AlBaSiH in P3m1 was studied in PET-OMAD-S (machine-learned potential), where its atomic volume equals 20.4 A^3/atom.

Within DFT-r2SCAN, AlInP2 in P-4m2 is found to have an atomic volume of 23.0 A^3/atom.

AlB2P3 in I-4m2 was studied in DFT-r2SCAN, where its atomic volume equals 14.3 A^3/atom.

Experimentally, unstrained NaNCO (R3m) has a volume of 13.93 Å³/atom (diffraction). Within MACE-MPA-0 (machine-learned potential), NaNCO in R3m (ε_biax = +2.4% in the (0001) plane) is found to have an atomic volume of 15.6 A^3/atom.

In experiments on Zn5Sr (Pnma), the volume is 19.59 Å³/atom (diffraction). Zn5Sr in P6/mmm was studied in WC, where its atomic volume equals 17.4 A^3/atom.

When unstrained CdS (F-43m) is measured, the volume is 24.81 Å³/atom (diffraction). zinc-blende CdS (ε_biax = +1.2% in the (001) plane) was studied in PBEsol+D3, where its atomic volume equals 24.4 A^3/atom.

Experiment gives YSb (Fm-3m) a volume of 29.28 Å³/atom (diffraction). Within DFT-PBEsol, rock-salt YSb is found to have an atomic volume of 28.6 A^3/atom.

BeTe in F-43m was studied in DFT-PBEsol, where its atomic volume equals 22.1 A^3/atom.

Within DFT-PBEsol, RuZrNbC in P-6m2 is found to have an atomic volume of 14.3 A^3/atom.

Experimentally, unstrained YSe (Fm-3m) has a volume of 23.19 Å³/atom (diffraction). rock-salt YSe in Fm-3m (ε_biax = +1% in the (001) plane) was studied in DFT-r2SCAN, where its atomic volume equals 24.3 A^3/atom.

Experiment gives unstrained Pd3Ti (Pm-3m) a volume of 13.94 Å³/atom (diffraction). Within vdW-DF-cx, L12 Pd3Ti (uniaxial [001] strain of -1.6%) is found to have an atomic volume of 14.4 A^3/atom.

Within DFT (LDA), HfZrGeSi in P4/mmm is found to have an atomic volume of 18.7 A^3/atom.